Computed values

| compound | symmetry | system | method | remark | volume [A^3/atom] | experimental value |
|---|---|---|---|---|---|---|
| orthorhombic CuVSSe | #25 | - | LDA | - | 18.9 | - |
| cubic perovskite BaZrO₃ | - | P4mm before relaxation | MACE-MPA-0 (machine-learned potential) | - | 15.4 | volume = 14.73 Å³/atom (diffraction) |
| In4AsN3 | Cm | - | PET-MAD-S 1.6 (machine-learned potential) | - | 18.3 | - |
| cubic Sr₂HfPbO₆ | #225 | - | LAK | - | 14.8 | - |
| hexagonal WSi₂ | #181 | - | r²SCAN | - | 13.3 | WSi2 (I4/mmm): volume = 13.48 Å³/atom (diffraction) |
| tetragonal KScAg₄O₄ | #119 | 5 GPa | SevenNet-l3i5 (machine-learned potential) | - | 15.1 | - |
| hexagonal CoTe | #194 | - | PBEsol | - | 16.7 | - |
| trigonal ordered In₀.₅Ga₀.₅BN₂ | #156 | - | PET-OMAD-S (machine-learned potential) | - | 9.4 | - |
| wurtzite HgTe | #186 | - | PBE | doubtful | 36.9 | HgTe (F-43m): volume = 34.01 Å³/atom (diffraction) |
| trigonal GaAlSbBi | #156 | +1.5% equibiaxial strain in (0001) | PET-OMat-S (machine-learned potential) | - | 32.6 | - |
| trigonal HfWN₂ | #164 | - | PBEsol | - | 10.7 | - |
| rhombohedral Au₂In₃Sb | #160 | - | PBEsol | - | 23.9 | - |